Simulation summary

LDA run on Cu1 Ga1 S2 [P3m1, no. 156] (remark: without LO-TO splitting) finished: ω_max(Γ) = 403 cm-1 [experiment: Cu1 Ga1 S2 (chalcopyrite, I-42d): highest zone-centre phonon = 372 cm⁻¹ (Raman spectroscopy)]
PBEsol run on Au2 Hf1 In1 [Fm-3m, no. 225] finished: C44 = 62.22 GPa, Poisson's ratio (Hill) = 0.404